DFT results

In the lab, RbCaH3 (Pm-3m) shows a volume of 18.80 Å³/atom (diffraction). With PET-OMat-S+D3(BJ) (machine-learned potential), we obtain for perovskite rubidium calcium hydride a volume per atom of 17.9 Å3/atom.
Calculations on ZrNi2Si (P63/mmc) with MACE-MPA-0 (machine-learned potential) yield a lowest Γ-point phonon frequency excluding acoustic modes (imaginary reported as negative) of 129.3 cm^-1.
Calculations on neutral silicon on the cobalt site (next to 1 Al and 7 Si) in Co3AlSi5 (P-1) (supercell size: 36 atoms) with DFT-PBEsol yield a DOS within ~0.4 eV of EF of 0.356 states/eV per atom.
Calculations on the (10-10) surface of LaRh2 (P63/mmc) (9.3 Å film) with DFT-PBEsol yield an E_surf of 1.59 J/m².